Computed values

r2SCAN+SOC gives FeLaF$_{6}$ in #225 a largest local spin magnetic moment μ$_{spin}$ of 4.298 μ_B and a magnitude of the largest atomic orbital magnetic moment of 0.008 μ_B.
TASK predicts that MnHgSe$_{2}$ in #160 (remark: not the ground state) has a largest local spin magnetic moment μ$_{spin}$ of 4.578 μ_B.
LAK predicts that NiS2 in Pa-3 (on the lattice of AgS2) has a largest local spin magnetic moment μ$_{spin}$ of 1.567 μ_B. When unstrained NiS2 (phase not stated) is measured, the ordered moment is 1.17 μB (for Ni, composite of two coexisting orderings, below weak-ferromagnetic Curie point, non-unique structure model, neutron diffraction).
r2SCAN+rVV10 gives FeCaOS in #4 (+2.4% biaxial strain in the (100) plane, other dimensions held) a largest local spin magnetic moment μ$_{spin}$ of 3.243 μ_B.
LDA+U+SOC gives NaNiO2 in P21/c a largest local spin magnetic moment μ$_{spin}$ of 0.990 μ_B and a magnitude of the largest atomic orbital magnetic moment of 0.094 μ_B. In the lab, NaNiO2 (monoclinic Jahn-Teller distorted layered structure, C2/m) shows an ordered moment of 1 μB (powder, for Ni, neutron diffraction).
N12 gives MgNiO2 in Pmmm a largest local spin magnetic moment μ$_{spin}$ of 1.208 μ_B.
HISS predicts that PbRuTeO6 in P312 (-2% biaxial strain in the (0001) plane) has a largest local spin magnetic moment μ$_{spin}$ of 1.358 μ_B, a strain energy per atom of 11.37 meV/atom and an avg. in-plane stress (+ = tension) of -6.506 GPa.
PBEsol predicts that CuMoFr$_{2}$I$_{6}$ in #225 (at 1 GPa) (remark: not the ground state) has a largest local spin magnetic moment μ$_{spin}$ of 2.357 μ_B.
PBEsol+U predicts that MnBaSO in #11 has a largest local spin magnetic moment μ$_{spin}$ of 4.398 μ_B.
PBEsol+SOC predicts that MoLi$_{2}$NaF$_{6}$ in #148 (+3% uniaxial strain along [0001]) has a largest local spin magnetic moment μ$_{spin}$ of 2.537 μ_B and a magnitude of the largest atomic orbital magnetic moment of 0.068 μ_B.
SOGGA gives vanadium(IV) telluride in #187 (+1% biaxial strain in the (0001) plane) a largest local spin magnetic moment μ$_{spin}$ of 0.963 μ_B.
r2SCAN+rVV10 gives VMgI$_{4}$ in #166 (+3.6% uniaxial strain along [11-20]) a largest local spin magnetic moment μ$_{spin}$ of 2.822 μ_B.
HSE06 predicts that CoSc$_{6}$O$_{12}$ in #148 (remark: doubtful: the run may have ended in a false, metastable or unconverged electronic or spin state) has a largest local spin magnetic moment μ$_{spin}$ of 1.673 μ_B.
HSE03 gives VBa$_{2}$O$_{4}$ in #139 (+3% biaxial strain in the (100) plane) a largest local spin magnetic moment μ$_{spin}$ of 0.848 μ_B, a strain energy per atom of 14.25 meV/atom and an avg. in-plane stress (+ = tension) of 4.659 GPa.
HSEsol gives MnAsSe$_{4}$ in #2 a largest local spin magnetic moment μ$_{spin}$ of 3.541 μ_B.
M08-SO predicts that Pb$_{2}$CoI$_{6}$ in #12 has a largest local spin magnetic moment μ$_{spin}$ of 2.677 μ_B.
PBEsol+SOC predicts that Sr2MnSnO6 in I4/m has a largest local spin magnetic moment μ$_{spin}$ of 2.662 μ_B and a magnitude of the largest atomic orbital magnetic moment of 0.029 μ_B.
AM05 gives BaSrCrTaO6 in F-43m (remark: not the ground state) a largest local spin magnetic moment μ$_{spin}$ of 2.584 μ_B.
AM05 predicts that PtMnF$_{6}$ in #148 (+3% uniaxial strain along [11-20], other dimensions held) has a largest local spin magnetic moment μ$_{spin}$ of 4.455 μ_B.
LAK gives O3-lithium chromite a largest local spin magnetic moment μ$_{spin}$ of 2.874 μ_B. As measured, it has an ordered moment of 2.68 μB (for Cr, neutron diffraction).
r2SCAN+rVV10 gives Ga$_{2}$CoSe$_{4}$ in #121 (+1.5% biaxial strain in the (001) plane) a largest local spin magnetic moment μ$_{spin}$ of 2.378 μ_B, a strain energy per atom of 2.625 meV/atom and an avg. in-plane stress (+ = tension) of 1.177 GPa.
r2SCAN gives ScCu$_{2}$CrN in #123 (remark: doubtful: a reported test of magnetic order or of stability may not show what is said of it) a largest local spin magnetic moment μ$_{spin}$ of 2.612 μ_B.
MS-B86bl predicts that MnTe in P42/mnm (remark: not the ground state) has a largest local spin magnetic moment μ$_{spin}$ of 4.481 μ_B. Experiment gives MnTe (hexagonal NiAs type, P63/mmc) an ordered moment of 4.8 μB (for Mn, neutron diffraction).
PBEsol gives kutnahorite (MnCaC$_{2}$O$_{6}$) a largest local spin magnetic moment μ$_{spin}$ of 4.320 μ_B.